compound & symmetry & case & method & volume [Å³ per atom] & expt. \\
\hline
cadmium zinc sulfide CdZnS$_2$ & R3m & - & DFT-LDA & 21 & - \\
C15 TiCo$_2$ & Fd$\bar{3}$m & +1.5% uniaxial deformation along [001] & EAM (force field) & 13 & unstrained TiCo2 (Fd-3m): volume 12.55 Å³/atom (diffraction) \\